Computed values

Na₂BeGeSeS₃ (space group P1)
functional: r²SCAN
formation energy: -1.02 eV/atom

PbSnS₂ (space group P2₁/m)
functional: DFT-LDA
volume: 23.4 Å³/atom

Ag₂Pd₂Al₃ (space group Imm2)
functional: PET-OMAD-S (machine-learned potential)
elastic Debye temperature: 269.0 K

ZrTeH₂ (space group R3̄m)
functional: rSCAN
calculated smallest direct gap: 0.484 eV

Ga₃B₄P₇ (space group I4̄m2), P = 1.5 GPa
functional: DD-r2SCANH
calculated smallest direct gap: 1.100 eV

Zr₃GeO₈ (space group Pmmm)
functional: HSE
calculated band gap: 3.05 eV

ordered Ba₀.₅Sr₀.₅TaNS₂ (space group I4mm)
functional: SevenNet-0 (machine-learned potential)
remark: without LO-TO splitting
highest zone-center phonon: 1063 cm-1

CaIrGaZn (space group R3m)
functional: GGA-PBEsol
volume: 20.3 Å³/atom

YGa₃N₄ (space group I4̄2m), same cell size and shape as InGa₃N₄
functional: GGA-PBEsol
lowest optical phonon at the zone centre (negative if imaginary): 165.3 cm⁻¹
mean electronic relative permittivity: 6.530
long-wavelength refractive index (mean over directions): 2.555
birefringence (extraordinary less ordinary index): 0.011

TaAl₂ (space group Pmmn)
functional: GGA-PBEsol
density of states within about 0.2 eV of the Fermi level: 0.516 states/eV per atom
Drude plasma energy (mean over directions): 5.991 eV
resistivity times mean free path, ρλ (mean over directions): 9.523 10⁻¹⁶ Ω m²

Zn₆TiO₈ (space group Fm3̄m), ε_[111] = -0.75%, uniaxial
functional: rigid-ion Morse (force field)
volume: 9.8 Å³/atom

MgGa₂Te₄ (space group I4̄)
functional: r²SCAN
mean electronic relative permittivity: 7.571
long-wavelength refractive index (mean over directions): 2.752

HfZrSnS₆ (space group Cm)
functional: vdW-DF3-opt1
calculated band gap: 0.52 eV

SnS₂ (space group Pbca), same cell size and shape as ZrS₂
functional: HSE
calculated smallest direct gap: 0.700 eV
experiment: unstrained SnS2 (P-3m1): smallest direct gap 2.88 eV (optical measurement)

YSnAs₂ (space group P4/mmm)
functional: OFR2
remark: doubtful
density of states within about 0.4 eV of the Fermi level: 0.329 states/eV per atom

ordered In₀.₆Ga₀.₂Al₀.₂P (space group R3m)
functional: HSE
calculated band gap: 1.54 eV